cubic lithium iodide (1 1 0), thickness t = 6.3 Å by DFT-LDA → CBM depth below vacuum 2.57 eV; vs observed: LiI (Fm-3m): electron affinity 1.4 eV
ordered Sc₀.₂₅Al₀.₇₅N (11-20) (P3m1), thickness t = 4.8 Å by r²SCAN → CBM depth below vacuum 2.54 eV
BSb (F-43m), (110) surface, 9.3 Å film by HSEsol → CBM depth below vacuum 4.32 eV
Ga₃Te₂Se (Cm) by DFT-LDA → computed Eg 0.54 eV; vs observed: Ga3Te2Se (alloy, C2/m): band gap 1.78 eV (nanostructure, room-temperature photoluminescence)
AlPO4 (I-4), (100) surface, 5.1 Å film by GGA-PBEsol → IP 8.43 eV
GaAl₅Sb₆ (Cm) by GGA-PBE → volume 30.2 Å³ per atom
Hg₁₀Ag₂Cd₃Te₁₅ (C2), middle impurity pair by MACE-MPA-0 (machine-learned potential) (remark: doubtful) → pair interaction energy E_int (negative values indicate attraction) 0.198 eV
Pd₂CoMn (Pmmm) by revPBE → net spin moment 1.60 Bohr magnetons per atom